Calculated properties

r²SCAN run on Co3ScC (Cmcm) finished: calculated density = 6.30 g/cm³, decomposition energy ΔE_d (compound minus competing phases) = 148 meV atom⁻¹, cohesion energy = 5.27 eV/atom, electronic density of states at the Fermi level N(E_F) = 0.40 per eV per atom
r2SCAN+rVV10 run on MnNi (C2/m) finished: V/N = 11.9 Å3/atom; vs measured: MnNi (P4/mmm): volume 11.89 Å³/atom (diffraction)
r²SCAN run on Sc2PtIn (P4/mmm) finished: V/N = 20.2 Å3/atom
r2SCAN+U run on NiMnFe2O6 (R3) finished: V/N = 9.8 Å3/atom
r²SCAN run on Cu6Lu4S9 (P-1) finished: calculated density = 6.39 g/cm³, decomposition energy ΔE_d (compound minus competing phases) = 17 meV atom⁻¹, cohesion energy = 4.87 eV/atom
r2SCAN+rVV10 run on K3As2F9 (R32) finished: formation enthalpy = -2.51 eV/atom
a study of an altermagnet's splitting in HSE06 (with r2SCAN+rVV10's k-mesh correction) run on Mn3MgTe4 (Fdd2) (remark: from a coarse k-mesh) finished: HSE06-calculated average altermagnetic (AM) splitting of opposite-spin bands = 0.136 eV
r²SCAN run on Ga2ZnRh (P42/mnm) finished: V/N = 17.2 Å3/atom
GGA-PBE run on Be3B (P-3m1) finished: formation enthalpy = 0.36 eV/atom
r²SCAN run on Th2PtCl2 (P-3m1) finished: V/N = 29.7 Å3/atom
r2SCAN+rVV10 run on PtCu2Cl6 (C2/m) finished: bulk modulus B_0 = 19 GPa
r²SCAN run on RbBr5 (P4/nbm) finished: net spin moment = 0.00 μB per atom
r²SCAN run on FeRh2Si (I4/mmm) finished: V/N = 12.9 Å3/atom
GGA-PBE run on BeIr (P213) finished: net spin moment = 0.00 μB per atom
r²SCAN run on GaCo2Lu2 (Immm) finished: net spin moment = 0.00 μB per atom
r²SCAN run on Co2FeMn2Ge (P-3m1) finished: V/N = 11.6 Å3/atom